Simulation summary

| crystal | symmetry | system | theory | remark | result | observed |
|---|---|---|---|---|---|---|
| Ca₂CdSnF₈ | P4mm | - | PBE+D3(BJ) | - | unit-cell parameter a 4.325 Å; unit-cell edge length c 9.595 Å; crystal density 4.287 g/cm³; nearest-neighbor distance averaged over all atoms 2.232 Å | - |
| CdZnSSe | P3m1 | +1.2% biaxial strain parallel to (0001) | PBE | - | unit-cell parameter a 4.169 Å; unit-cell edge length c 6.703 Å; crystal density 4.753 g/cm³; nearest-neighbor distance averaged over all atoms 2.452 Å; shortest S nearest-neighbour distance 2.357 Å; longest S bond length in the first coordination shell 2.562 Å | - |
| lithium metathiogermanate | Cc | - | PBE | - | unit-cell parameter a 6.656 Å; cell length b 11.97 Å; unit-cell edge length c 6.489 Å; crystal density 2.432 g/cm³; nearest-neighbor distance averaged over all atoms 2.281 Å; β (conventional cell) 105.2 degrees | - |
| Au₄PbSiP₂Sb₂ | Amm2 | - | PBEsol | - | unit-cell parameter a 10.81 Å; cell length b 3.565 Å; unit-cell edge length c 11.86 Å; crystal density 9.652 g/cm³; nearest-neighbor distance averaged over all atoms 2.417 Å | - |
| Si7C | P-43m | +1.6% biaxial strain in the (111) plane | PBEsol | - | unit-cell parameter a 5.205 Å; crystal density 2.458 g/cm³; nearest-neighbor distance averaged over all atoms 2.133 Å; shortest Si nearest-neighbour distance 2.004 Å; longest Si bond length in the first coordination shell 2.350 Å; strain component in the direction normal to (111) -0.743 % | - |
| TaMoSSe₃ | P3m1 | +2% biaxial strain parallel to (0001) | PBE+D3(BJ) | - | unit-cell parameter a 3.388 Å; unit-cell edge length c 12.40 Å; crystal density 7.358 g/cm³; nearest-neighbor distance averaged over all atoms 2.532 Å; shortest Ta nearest-neighbour distance 2.472 Å; longest Ta bond length in the first coordination shell 2.602 Å | - |
| lutetium nickel borocarbide | I4/mmm | - | PBEsol | - | unit-cell parameter a 3.431 Å; unit-cell edge length c 10.47 Å; crystal density 8.783 g/cm³; nearest-neighbor distance averaged over all atoms 1.834 Å; shortest Ni nearest-neighbour distance 2.053 Å; longest Ni bond length in the first coordination shell 2.053 Å | a = 3.462 Å (298 K) |
| nickeline (nickel monoarsenide) | P6₃/mmc | pressurized to 10 GPa | PBE | - | unit-cell parameter a 3.573 Å; unit-cell edge length c 4.929 Å; crystal density 8.144 g/cm³; nearest-neighbor distance averaged over all atoms 2.403 Å; shortest As nearest-neighbour distance 2.403 Å; longest As bond length in the first coordination shell 2.403 Å | NiAs (NiAs type, P63/mmc) at ambient pressure: density 7.77 g/cm³ (X-ray density); NiAs (niccolite, P63/mmc) at ambient pressure: a = 3.618, c = 5.034 Å (298 K, X-ray diffraction) |
| MoWB₈ | C2/m | - | PBEsol | - | unit-cell parameter a 7.599 Å; cell length b 2.949 Å; unit-cell edge length c 7.598 Å; crystal density 7.226 g/cm³; nearest-neighbor distance averaged over all atoms 1.865 Å; β (conventional cell) 98.69 degrees | - |
| rock-salt TiC | Fm-3m | - | PBE | - | unit-cell parameter a 4.336 Å; crystal density 4.880 g/cm³; nearest-neighbor distance averaged over all atoms 2.168 Å | a = 4.32 Å, density 4.92 g/cm³ (face centered cubic) |
| Ti₂SiGe | P6̄m2 | +1% biaxial strain parallel to (112̄0) | PBEsol | - | unit-cell parameter a 3.488 Å; unit-cell edge length c 6.531 Å; crystal density 4.807 g/cm³; nearest-neighbor distance averaged over all atoms 2.569 Å; shortest Ti nearest-neighbour distance 2.557 Å; longest Ti bond length in the first coordination shell 2.607 Å | - |
| Pb2BiVO6 | P4/mmm | - | PBEsol | not the ground state | unit-cell parameter a 4.159 Å; unit-cell edge length c 8.118 Å; crystal density 9.109 g/cm³; nearest-neighbor distance averaged over all atoms 2.118 Å | - |